* Ga5As3Te3 (space group Pmm2): hybrid DFT (HSE06) calculated energy band gap 0.25 eV
* Co3AlO6 (space group R3): r²SCAN+U calculated energy band gap 2.56 eV
* MgZrO3 (space group R3c): hybrid DFT (HSE06) calculated energy band gap 6.47 eV
* NOBr (space group P2_1/c): hybrid DFT (HSE06) calculated energy band gap 2.25 eV
* SnSbO2Cl (space group I4mm): HSE06+D3 calculated energy band gap 2.10 eV
* Mg2ScSbO6 (space group R3): hybrid DFT (HSE06) calculated energy band gap 5.71 eV
* Dy3AlS6 (space group Cmc2_1): hybrid DFT (HSE06) (remark: 4f levels left out) calculated energy band gap 3.17 eV
* chalcopyrite CdSiAs2: DD-r²SCANH with spin-orbit coupling calculated energy band gap 1.45 eV; vs expt.: band gap = 1.55 eV (chalcopyrite, 298 K, direct)
* ordered Hg0.4Cd0.4Zn0.2Se (space group I-4m2): HSEsol calculated energy band gap 0.70 eV
* Zr3Ge2 (space group P4/mbm): DFT (r2SCAN) calculated energy band gap 0.00 eV
* Ca3Nb4O12F2 (space group R-3m): hybrid DFT (HSE06) calculated energy band gap 4.27 eV
* Sb4SeS2 (space group R-3m): r²SCAN+D4 (remark: without spin-orbit coupling) calculated energy band gap 0.00 eV
* Bi2SnTe4 (space group R-3m): hybrid DFT (HSE06) (remark: without spin-orbit coupling) calculated energy band gap 0.65 eV
* AsS2 (space group C2/m): G0W0 with spin-orbit coupling calculated energy band gap 1.64 eV
* SrZnOSe (space group P6_3mc): r²SCAN+rVV10 calculated energy band gap 2.65 eV
* Mg2ZnTe3 (space group Cc): G0W0 with spin-orbit coupling calculated energy band gap 3.21 eV
* Zn2SiO4 phase III: hybrid DFT (HSE06) calculated energy band gap 4.66 eV; vs expt.: Zn2SiO4 (willemite, R-3): band gap = 5.4 eV
* Sc3AgO (space group I4/mcm): hybrid DFT (HSE06) calculated energy band gap 0.00 eV
* MgZnGa2 (space group P4/mmm): DFT (r2SCAN) calculated energy band gap 0.00 eV
* CaZn2P2 (space group P-3m1): an optimally tuned hybrid with spin-orbit coupling calculated energy band gap 1.52 eV
* trigonal Mg3As2: r²SCANh calculated energy band gap 1.83 eV; vs expt.: Mg3As2 (cubic, Ia-3): band gap = 2.6 eV
* t-LaVO4: hybrid DFT (HSE06) calculated energy band gap 4.68 eV; vs expt.: LaVO4 (monoclinic monazite, P21/c): band gap = 3.4 eV (powder, 300 K, diffuse reflectance)
* ScAlCO (space group P6_3mc): rev-vdW-DF2 calculated energy band gap 1.22 eV
* LaBiO4 (space group C2/c): hybrid DFT (HSE06) calculated energy band gap 2.68 eV